Simulation summary

Calculations on La5YSc4Al5SiO23N (#5) with PBE0 yield an E_g^PBE0 of 4.29 eV.

Calculations on Zn5O4S (#82) with PBE0 yield an E_g^PBE0 of 3.17 eV.

With PBE0, we obtain for calciotantite (CaTa4O11) an E_g^PBE0 of 5.90 eV. As measured, CaTa4O11 (P6322) has a band gap of 4.5 eV (optical transmission).